## KGaF3 (P-3m1)
r2SCAN+rVV10 results
V/N: 19.0 Å³ per atom

## LiTlZn2S4 (I-4, No. 82)
r2SCAN+rVV10 results
V/N: 21.1 Å³ per atom

## enargite-type Cu3PS4
r2SCAN results
V/N: 17.1 Å³ per atom
observed: volume = 17.52 Å³/atom (diffraction)

## mu-Nb6Co7
PBE results
V/N: 13.7 Å³ per atom